LaTaO4 (Cmc21) by GGA-PBEsol → rise of pressure for each kelvin at fixed volume and 300 K by PBEsol 1.37 MPa/K
RbS (Cmce) by r2SCAN+rVV10 → volume 35.4 Å³/atom [observed: RbS (R-3m): volume 39.38 Å³/atom (diffraction)]
Na3CoO4 (Pmn21) by r2SCAN+U → largest atomic moment 2.41 μB, magnetisation 0.40 T, lead of parallel spins over the best other order 2 meV per magnetic atom
brannerite-type copper metavanadate (C2/m) by r²SCAN → volume 11.0 Å³/atom
Mn2CrO6 (C2/m), double counting: following, kelvin: 600 by PBEsol+DMFT at 600 K → magnetic ions' share of the states at the poorer edge of the gap by DMFT, taken as 0 if there is no gap or a wide band sets it 0.0 %
Ti2VMnOs4 (P4/mmm) by r²SCAN → shear modulus 139 GPa, Young's modulus 355 GPa
barium hafnium sulfide (BaHfS3) (Pnma) by r2SCAN+rVV10 → magnetic moment 0.00 μB/atom
Mn4WN5 (P63/mmc) by r²SCAN → formation energy -0.59 eV/atom
K5V10O4F17 (Cmm2), transition: Néel by r2SCAN+U linear response → Curie-Weiss temperature by linear response -745 K
Sr2FeRuO6 (C2/m) by r²SCAN → volume 12.0 Å³/atom
LaAg (Cmcm) by r²SCAN → formation energy -0.26 eV/atom
Co17VO24 (P-3m1) by r2SCAN+U (remark: the magnetic order is undecided) → magnetic moment 0.10 μB/atom
erbium(III) bromide (ErBr3) (R-3) by HSE (remark: 4f levels left out) → theoretical band gap 5.00 eV
NiFeF6 (C2/c) by r2SCAN+U → volume 16.2 Å³/atom
Mg2InO2(BO3) (Pm) by r²SCAN → magnetic moment 0.00 μB/atom
Ca2UO4 (Pbam) by r2SCAN+U (remark: the magnetic order is undecided) → largest atomic moment 1.63 μB, magnetisation 0.23 T, lead of parallel spins over the best other order 0.0 meV per magnetic atom
silver tetrafluoroaurate (AgAuF4) (I4/mcm) by r²SCAN → formation energy -1.29 eV/atom
Ba2ClF3 (P4/nmm) by PBEsol, fully quasi-harmonic → mean linear thermal expansion at 300 K in the full quasi-harmonic approximation by PBEsol 24.3 10⁻⁶/K
Na3NiFe2O6 (C2/m) by r2SCAN+U → density 4.47 g/cm³, energy above competing phases 13 meV/atom
NaFeO3 (R-3) by r²SCAN → share of O p in the valence edge 86 %
Na2PbTiO4 (Pc), no spin by r²SCAN → theoretical least direct gap 3.29 eV
NbOs2Ir (Cmcm) by r²SCAN → formation energy -0.31 eV/atom
InVF6 (Imma) by r2SCAN+U (remark: the magnetic order is undecided) → lead of parallel spins over the best other order 0.0 meV per magnetic atom
rubidium hexafluorohafnate (Rb2HfF6) (P-3m1) by PBE0 → theoretical least direct gap 10.08 eV, density 4.72 g/cm³, energy above competing phases -16 meV/atom